crystal  symmetry  system  method  remark  result  observed
TaV₂ Laves phase  Fd3̄m, #227  -  r2SCAN  -  bulk modulus 208 GPa  bulk modulus = 194 GPa (C15, 298 K)
CaCoN  P4₂/mmc, #131  -  r2SCAN  -  density 4.20 g/cm3; signed distance to the hull of all other phases (positive above) -21 meV atom⁻¹; cohesive energy E_c 4.58 eV per atom  -
Ti₄V₃  R3̄m, #166  -  r2SCAN, from the Fermi surface  -  direction-averaged plasma frequency 2.69 eV  -
Zr₃SiO₈(001) slab  I4̄2m, #121  -  LDA  -  surface energy σ 1.6 J m-2  -
NiPd3Si4  P21/m  -  r2SCAN, intrinsic part, bands filled at 300 K  -  σ_SH (r2SCAN, spin ∥ spin current) 80 ħ/e S/cm; spin-Hall conductivity (SHC) at the r²SCAN level 40 ħ/e S/cm  -
SbTe₃  P4/mmm, #123  -  r2SCAN+rVV10  -  density 6.69 g/cm3; signed distance to the hull of all other phases (positive above) 124 meV atom⁻¹; cohesive energy E_c 2.53 eV per atom; N(E_F) 0.57 per eV per atom  -
AgIn₃P₂Te₂  P4̄m2, #115  temperature: 300  Boltzmann equation in PET-MAD, on a structure that the potential relaxed and DFT didn't  -  directionally averaged lattice contribution to the thermal conductivity at room temperature (MLFF + BTE) 2.34 W m⁻¹ K⁻¹; κ_ph at room temperature along the most thermally conductive direction, from the BTE using a machine learning potential (MLP) 2.81 W m⁻¹ K⁻¹; lowest directional lattice thermal conductivity at room temperature from the Boltzmann transport equation with a machine-learning interatomic potential 1.40 W m⁻¹ K⁻¹; κ_L anisotropy (max/min) at room temperature from the phonon BTE with an ML potential 2.01; isotropic average of κ_l at room temperature in the absence of isotopic disorder (MLFF-based Boltzmann transport calculation) 2.35 W m⁻¹ K⁻¹; mean ratio of phonon linewidth to phonon frequency at room temperature from the Boltzmann equation with MLIP force constants 2.45 %  -
Cu₂MnTe₃  Imm2, #44  -  r2SCAN  -  density 5.86 g/cm3; signed distance to the hull of all other phases (positive above) 62 meV atom⁻¹; cohesive energy E_c 3.17 eV per atom; N(E_F) 0.56 per eV per atom  -
hafnium tin carbide MAX phase(101̄2) slab  -  -  r2SCAN  -  surface energy σ 1.9 J m-2  -
Ca₃RhC₄(100) slab  C2/m, #12  -  r2SCAN  -  work function 1.7 eV  -
AgZn₂InTe₄  I4̄2m, #121  -  Boltzmann equation in r2SCAN  -  r2SCAN BTE coherent share of κ_lat at room temperature 2.26 %; ratio of maximum to minimum directional lattice thermal conductivity at room temperature from the Boltzmann transport equation with the r2SCAN functional 1.07; r2SCAN BTE phonon thermal conductivity κ_ph in the direction of poorest heat conduction at room temperature 3.63 W m⁻¹ K⁻¹; mean relative phonon linewidth at room temperature (BTE, r2SCAN) 1.68 %; avg. lattice thermal conductivity (LTC) at room temperature with the r2SCAN meta-GGA 3.79 W m⁻¹ K⁻¹  -
CeHf₃O₈  P1̄, #2  -  the Bethe-Salpeter equation (on r2SCAN's bands)  -  Bethe-Salpeter binding energy E_b of the first singlet exciton 1.117 eV; exciton singlet–triplet splitting 132.7 meV; splitting between the lowest singlet and the first non-dark singlet 0.000 meV  -
BiSb3S6  P21/m  -  HSE06  -  calculated energy gap 1.4 eV  -
Mg₂CdZn₂Te₅  I4̄m2, #119  -  r2SCAN+rVV10  -  r2SCAN Boltzmann-transport lattice thermal conductivity κ_l along the best-conducting direction at room temperature 6.46 W m⁻¹ K⁻¹  -
NaS2  I-42d  -  r2SCAN  -  κ_L along a at room temperature (BTE, r2SCAN) 0.69 W m⁻¹ K⁻¹; r2SCAN lattice thermal conductivity κ_L in the b direction at room temperature from the phonon Boltzmann equation 0.69 W m⁻¹ K⁻¹; phonon thermal conductivity along the c axis at room temperature from r2SCAN Boltzmann transport calculations 0.53 W m⁻¹ K⁻¹; Λ_50 at room temperature (phonon BTE, r2SCAN) 9.7 nm; Tr(κ_L)/3 of the isotopically pure material at room temperature (BTE, r2SCAN functional) 0.63 W m⁻¹ K⁻¹; four-phonon scattering rate of heat-carrying phonons normalized to their total rate at room temperature (Boltzmann equation, r2SCAN functional) 18.0 %  -
TiAsTe  Immm, #71  -  r2SCAN+rVV10, from the Fermi surface  -  direction-averaged plasma frequency 1.57 eV  -
VP2O7  P21  -  r2SCAN+U  -  volume per atom 13 A^3/atom  volume = 12.38 Å³/atom (diffraction)
Dy₂Se₂S(101) slab  Pnma, #62  -  r2SCAN+rVV10  -  surface energy σ 0.5 J m-2  -
BaY2S4  Pnma  -  r2SCAN  -  magnetic moment 0.0 μB/atom  -
V₃(P₂O₇)₂  P2₁/c, #14  -  r2SCAN+U  -  bulk modulus 72 GPa  -
Pd5ZnAs  P4/mmm  -  G0W0 from r2SCAN  -  G0W0 electron lifetime at 2 eV 12.3 fs; electron λ_inel (2 eV, G₀W₀) 9.5 nm; electron λ_inel (5 eV, G₀W₀) 2.41 nm; quasihole lifetime at 2 eV from one-shot GW 4.9 fs; hot-hole inelastic mean free path λ_h at 2 eV from one-shot GW 1.1 nm  -
Na₂ZnSi₂O₆(010) slab  C2/c, #15  -  r2SCAN  -  surface energy σ 0.8 J m-2  -
lanthanum cobalt phosphide oxide  P4/nmm, #129  -  r2SCAN  -  volume per atom 16 A^3/atom  -
Hf₃CSb  Cmcm, #63  -  r2SCAN  -  lowest principal value of ρ_e-ph at room temperature from the r2SCAN functional 23.56 uOhm cm; ρ_max/ρ_min over crystal directions in r2SCAN 2.84; phonon-limited resistivity at 77 K from the Ziman formula (r2SCAN) 6.09 uOhm cm; temperature coefficient of resistivity (TCR) due to electron-phonon scattering at room temperature, calculated with r2SCAN 0.378 % per K; Drude mean free time of electrons at room temperature from the r2SCAN functional 11.2 fs; Drude plasma frequency calculated with r2SCAN 3.42 eV  -
Dy₃Ga₄  Immm, #71  -  r2SCAN  4f moments left out; the magnetic order is undecided  maximum local magnetic moment 0.11 μ_B; μ_0M 0.05 T; spin polarization ratio at the Fermi energy (absolute value) 28 %  -
HgGaAlSe4  I-4  -  HSE06+D3  -  volume per atom 25 A^3/atom  -
GdMgGaO₄  Pnma, #62  -  r2SCAN  -  G 84 GPa; Young's modulus 218 GPa  -
LiSn₄Se₅  I4/m, #87  -  r2SCAN  -  formation energy -0.6 eV per atom  -
Te₂SeO₇  Pmn2₁, #31  -  Boltzmann equation in the hybrid HSE06+D3  -  κ_L anisotropy (max/min) at room temperature from the HSE06 phonon BTE 1.71; off-diagonal share of the lattice thermal conductivity at room temperature in an HSE06 BTE calculation 14.75 %; mean ratio of phonon linewidth to phonon frequency at room temperature from the Boltzmann equation with HSE06 force constants 2.84 %; lowest principal lattice thermal conductivity (LTC) at room temperature from an HSE06 phonon BTE calculation 1.34 W m⁻¹ K⁻¹; directionally averaged HSE06 κ_L at room temperature 1.7 W m⁻¹ K⁻¹  -
ordered InTe₀.₇₅S₀.₂₅  P6₃mc, #186  -  G0W0 from r2SCAN  -  calculated direct–fundamental quasiparticle gap difference (G₀W₀, electron–hole interaction neglected) 0.00 eV  -
ZnIn₂GeN₄  I4̄2m, #121  -  r2SCAN  -  κ_L along a at room temperature (BTE, r2SCAN) 38.90 W m⁻¹ K⁻¹; r2SCAN lattice thermal conductivity κ_L in the b direction at room temperature from the phonon Boltzmann equation 38.90 W m⁻¹ K⁻¹; phonon thermal conductivity along the c axis at room temperature from r2SCAN Boltzmann transport calculations 38.94 W m⁻¹ K⁻¹; Λ_50 at room temperature (phonon BTE, r2SCAN) 205.9 nm; Tr(κ_L)/3 of the isotopically pure material at room temperature (BTE, r2SCAN functional) 40.25 W m⁻¹ K⁻¹; four-phonon scattering rate of heat-carrying phonons normalized to their total rate at room temperature (Boltzmann equation, r2SCAN functional) 4.4 %  -
Sr3AsP  P21/c  -  r2SCAN  -  r2SCAN Boltzmann-transport lattice thermal conductivity κ_l along the best-conducting direction at room temperature 1.54 W m⁻¹ K⁻¹  -